Calculated properties

compound, symmetry, system, theory, result, experimental value
rhombohedral GeNiO₃, R-3, -, "r2SCAN+U, quasi-harmonic to first order", "orientation-averaged CLTE at room temperature calculated with r²SCAN+U 7.3 ×10⁻⁶ K⁻¹; average linear CTE (300–1000 K, r2SCAN+U) 8.92 ×10⁻⁶ K⁻¹; average Grüneisen parameter at room temperature (r2SCAN+U) 1.46; αK_T at room temperature from r²SCAN+U 4.54 MPa/K", -
orthorhombic N₂OTiZn₂, Cmc2₁, "temperature: 300, mass of: Ti, mass: 65.4", "Boltzmann equation in the hybrid HSE06, with Ti's mass set to 65.4", "relative coherence contribution to the lattice thermal conductivity at room temperature (BTE, HSE06, mass of one element modified) 1.04 %; HSE06-BTE ratio of four-phonon to total scattering for heat-conducting modes at room temperature, with the mass of one atomic species altered 6.2 %; MFP above which phonons carry half of the heat at room temperature (HSE06 Boltzmann transport, mass of one element altered) 166.2 nm; a-axis lattice thermal conductivity at room temperature (BTE, HSE06, atomic mass of one element modified) 37.32 W/m-K; HSE06 phonon thermal conductivity in the b direction at room temperature from Boltzmann transport theory with one element's mass artificially altered 22.91 W/m-K; c-axis κL at room temperature (HSE06, phonon BTE, one element's mass modified) 32.13 W/m-K", -
Ba7In3O2, Cmmm, -, DFT-r2SCAN, heat of formation -1.3 eV per atom, -
rhombohedral Sb₂SiTe₄, R-3m, -, vdW-DF3-opt2, heat of formation 0.0 eV per atom, -
Zr8C4N3, P4332, -, "r2SCAN+rVV10, from the optical spectrum", free-carrier plasma frequency ωp 2.61 eV, -
orthorhombic B₄Fe₂Mn, Immm, -, r2SCAN+rVV10, calculated electronic band gap 0.0 eV, -
tetragonal O₄PdS, P4₂/m, -, DFT-HSE06, "phonon thermal conductivity along a at room temperature from the BTE with HSE06 force constants 13.86 W/m-K; κ_lat along the b axis at room temperature from the phonon Boltzmann equation in HSE06 13.86 W/m-K; lattice part of the thermal conductivity parallel to c at room temperature (Boltzmann transport theory, HSE06 hybrid DFT) 13.62 W/m-K; phonon mean free path at 50% cumulative lattice thermal conductivity at room temperature (BTE, HSE06) 52.9 nm; κL,avg (300 K, isotopically pure, BTE, HSE06) 14.08 W/m-K; 4-phonon scattering normalised by total scattering for heat-transporting modes at room temperature (phonon Boltzmann equation, HSE06 hybrid DFT) 18.0 %", -
chalcopyrite BeP₂Si, -, -, r2SCAN+rVV10, heat of formation -0.5 eV per atom, -
orthorhombic B₃Ti₂, Cmcm, -, G₀W₀@r2SCAN, G0W0 electron lifetime at 2 eV 10.5 fs; mean free path for inelastic scattering of 2 eV electrons at the G0W0 level 4.2 nm; mean free path for inelastic scattering of 5 eV electrons at the G0W0 level 0.5 nm; hot-hole lifetime at 2 eV (G0W0) 8.7 fs; hole IMFP at 2 eV (G0W0) 2.8 nm, -
triclinic Co₃Cr₄O₂₄P₆, P-1, -, r2SCAN+rVV10, V/N 11 A^3/atom, volume 10.71 Å³/atom (diffraction)
tetragonal Al₂MgN₄Si, I-42m, "temperature: 300, mass of: Al, mass: 69.7", "Boltzmann equation in r2SCAN, with Al's mass set to 69.7", "κl,avg (300 K, BTE, r2SCAN, mass of one element modified) 99.96 W/m-K; lattice thermal conductivity along the most conductive direction at room temperature (BTE, r2SCAN, atomic mass of one element changed) 103.96 W/m-K; r2SCAN BTE phonon thermal conductivity κph in the direction of poorest heat conduction at room temperature, with one element assigned a different mass 91.96 W/m-K; lattice thermal conductivity anisotropy κ_max/κ_min at room temperature with one element's mass changed (BTE, r2SCAN) 1.13; κ_lat (avg., isotopically pure, 300 K, r2SCAN-BTE, mass of one element modified) 102.11 W/m-K; mean phonon Γ/ω at room temperature (r2SCAN BTE, atomic mass of one species altered) 0.32 %", -
tetragonal Al₂CoMn, I4/mmm, "j: 0.9, double counting: fixed, bands: r2scan, kelvin: 600", "r2SCAN+DMFT at 600 K with J = 0.9 eV and a fixed double counting, paramagnetic, with an assumed rate for phonons", DMFT-calculated dc resistivity in the PM phase at 600 K 120 μΩ-cm; S(600 K) from paramagnetic DMFT -6 uV/K, -
trigonal BaCrO₆Re, P312, -, DFT-r2SCAN, frequency of the softest optical mode at the Brillouin-zone center 87 cm-1, -
rhombohedral Pd₃Te₈(01-12) slab, R-3, -, DFT-r2SCAN, work function 4.7 eV, -
SrNbO3, Pnma, -, r2SCAN+rVV10, magnetization M 0.0 μB per atom, -
monoclinic C₃O₂Zr₈, C2/m, -, DFT-r2SCAN, "line resistivity at 8 nm linewidth and 300 K (square cross-section, r2SCAN with any spin-orbit coupling correction) 76.9 μΩ-cm; τ_Drude (300 K, r2SCAN, SOC-corrected where applicable) 8.7 fs; ρph(77 K) from Ziman's formula (r2SCAN, with any SOC correction) 10.81 μΩ-cm; unscreened free-carrier plasma energy (r2SCAN meta-GGA, any SOC correction included) 2.48 eV; temperature coefficient of resistivity (TCR) due to electron-phonon scattering at room temperature 0.400 % per K; ratio of worst-direction to best-direction resistivity in r2SCAN, after any SOC correction 2.38", -